compound  space group  case  method  remark  result  experiment
ordered Mg0.25Zn0.75O  Amm2  -2% uniaxial strain along [010]  HSE06@PBE  -  theoretical smallest valence-to-conduction band gap at the same k-point 2.967 eV  Mg0.25Zn0.75O (alloy, P63mc): band gap = 3.83 eV (film, optical absorption)
HfSnGe2O8  I-4  -  SevenNet-l3i5 (machine-learned potential)  -  E_form -2.05 eV/atom  -
ordered HfGe0.5Si0.5S  P-4m2  -  PET-OMat-S (machine-learned potential)  -  Hill-averaged shear modulus GH 84.88 GPa; Young's modulus (Voigt–Reuss–Hill average) 208.8 GPa; stiffness matrix element C11 241.7 GPa; stiffness matrix element C12 73.94 GPa; stiffness matrix element C13 76.77 GPa; stiffness matrix element C33 222.2 GPa  -
MgCuH3F  Amm2  -  PBEsol  -  mean atomic volume 9.9 Å³ per atom  -
HfZrC2  P4/mmm  -3.6% uniaxial strain along [001]  PBEsol  -  a 3.301 Å; lattice parameter c 4.471 Å; ρ 10.01 g/cm^3; mean NN distance 2.236 Å; shortest Zr–X distance (X in the first shell) 2.236 Å; maximum first-shell bond length around zirconium 2.334 Å  -
CrFeBr6  -  free-standing 2D crystal  PBEsol  not the ground state  net spin moment 1.00 μ_B/atom  -
Sr2BiVO6  P4/mmm  -  MACE-MPA-0 (machine-learned potential)  not the ground state; without LO-TO splitting  highest Γ-point phonon frequency 664 cm^-1  -
ZrTiSe4  P-3m1  -  LAK  -  average DOS within approximately ±0.2 eV of the Fermi level 0.088 states/eV per atom  -
CoPd  P3m1  +2.4% uniaxial strain along [0001]  EAM (force field)  -  mean atomic volume 13.3 Å³ per atom  -
Ba3SrO4  Pm-3m  +1.5% uniaxial strain along [001]  PBE  -  effective mass of electrons 0.52 m0  -
PtPdNi2Si4  Pm  +0.8% biaxial strain in the (010) plane  PBEsol  doubtful  strain energy 1.038 meV per atom  -
4H-Ge  P63/mmc  -  r2SCAN  -  θD from the mean sound velocity 376.1 K  Ge (diamond, Fd-3m): Debye temperature = 374 K (300 K)
Mn2AlP2  Cmmm  -  MACE-MPA-0 (machine-learned potential)  doubtful: it relaxed to a cell whose proportions differ from the given one's by over 8%  E_form -0.06 eV/atom  -
YSiGeNbO8  I-4m2  -  LDA  -  effective mass of electrons 2.26 m0  -
Cd5ZnS6  R3  -1% biaxial strain in the (0001) plane  MACE-MPA-0 (machine-learned potential)  -  mean atomic volume 24.8 Å³ per atom  -
m-ZrO2  -  -1% uniaxial strain along [001]  rigid-ion Morse (force field)  -  strain energy 0.655 meV per atom; axial stress under uniaxial loading (tensile positive) -1.894 GPa  -
K2SbNbO6  Pmm2  -1% biaxial strain in the (100) plane  PBEsol  -  mean atomic volume 12.4 Å³ per atom  -
hexagonal diamond Si  -  +4.5% biaxial strain in the (0001) plane, other dimensions held  PBEsol  -  theoretical smallest valence-to-conduction band gap at the same k-point 0.301 eV  unstrained Si (phase not stated): smallest direct gap = 3.4 eV (4.2 K, at the Γ point)
hexagonal FeTe  P63/mmc  -  rSCAN  -  average DOS within approximately ±0.2 eV of the Fermi level 0.862 states/eV per atom; ⟨vF⟩ 3.642 10⁵ m/s; near-EF spin polarization -42.52 %; largest atomic spin magnetic moment 2.374 Bohr magnetons  FeTe (P4/nmm): ordered moment = 2 μB (for Fe, approximate value, slight excess Fe, neutron diffraction)
PdAuSn8  C222  -  PET-OMAD-S (machine-learned potential)  -  lowest Γ-point phonon frequency excluding acoustic modes (imaginary reported as negative) 36.79 cm^-1  -
A15 Nb3Sb  -  -3.6% biaxial strain in the (001) plane, other dimensions held  LDA  -  strain energy 75.14 meV per atom; avg. in-plane stress (+ = tension) -20.79 GPa  -
ordered ZrSSe0.5Te0.5  -  free-standing 2D crystal  PBE  -  average DOS within approximately ±0.2 eV of the Fermi level 0.092 states/eV per atom  -
γ-GeTe  Pnma  -  TPSS  -  theoretical VBM–CBM gap 0.53 eV  GeTe (R3m): optical gap = 0.8 eV (crystalline, approximate absorption edge, probably Burstein-shifted above the true gap)
alpha-quartz SiO2  P3_221  -1% uniaxial strain along [11-20]  PBEsol  -  mean atomic volume 12.8 Å³ per atom  unstrained SiO2 (P3121): volume = 12.58 Å³/atom (diffraction)